Calculated properties

In3ScN4 (P-43m, cubic) by PBE => volume 16 Å³/atom
HfSSe (P3m1, trigonal) by LDA => volume 22 Å³/atom
GaNbO4 (Pmc2_1, orthorhombic) by SevenNet-0 (machine-learned potential) => volume 17 Å³/atom [experiment: GaNbO4 (C2): volume 12.59 Å³/atom (diffraction)]
MoN2 (P6_3/mmc, hexagonal) by PW91 => volume 10 Å³/atom
MgGeO2 (C2/m, monoclinic), at 3 GPa by rev-vdW-DF2 => volume 12 Å³/atom
VOCl (P2/c, monoclinic) by rev-vdW-DF2 => volume 15 Å³/atom [experiment: VOCl (Pmmn): volume 16.44 Å³/atom (diffraction)]
MgZn5O6 (P3m1, trigonal) by PBEsol => volume 12 Å³/atom
Cd3Zn2Se4Te (Cm, monoclinic) by PBE => volume 28 Å³/atom